rev-vdW-DF2 run on ZrWSe₂Te₂ (P3m1, no. 156), substitutional Ga impurity at the Zr site (Ga(Zr)), 1 in 4 finished: D(E) averaged from about 0.4 eV below to about 0.4 eV above EF = 0.205 states/eV per atom
PBE+D3(BJ) run on ZnPS₃ (C2/m, no. 12), freestanding sheet, 3 layers finished: CBM depth below vacuum = 3.91 eV
PBE0 run on Cs₆Cl₅Br (Cmmm, no. 65), neutral Cl vacancy defect (Vac(Cl)) (site 2 of 3), 24-atom cell finished: theoretical widest DOS gap near the Fermi level EF = 5.025 eV, theoretical ε(lowest unoccupied) − ε(highest occupied) = 0.000 eV
PET-MAD-S 1.6 (machine-learned potential) run on W₂GeSi₃ (Amm2, no. 38) finished: bulk modulus B0 = 194 GPa
PBE+D3(BJ) run on InSe(010) surface (Pnnm, no. 58), 16.6 Å film finished: theoretical energy gap = 0.00 eV [experiment: bulk InSe (R3m): band gap = 1.26 eV (300 K, Photoluminescence)]
DFT-PBEsol run on GaAl3O6 (R3), Ge substituting for Ga, 1 in 4 finished: total spin magnetic moment of the cell = 0.975 μB, maximum local spin moment = 0.252 μB
DFT-PBEsol run on corundum V₂O₃(0001) surface (R-3c, no. 167), 4.7 Å film finished: D(E) averaged from about 0.2 eV below to about 0.2 eV above EF = 0.752 states/eV per atom
DFT (LDA) run on IrPtNi₂Si₄ (Pm, no. 6) finished: D(E) averaged from about 0.4 eV below to about 0.4 eV above EF = 0.264 states/eV per atom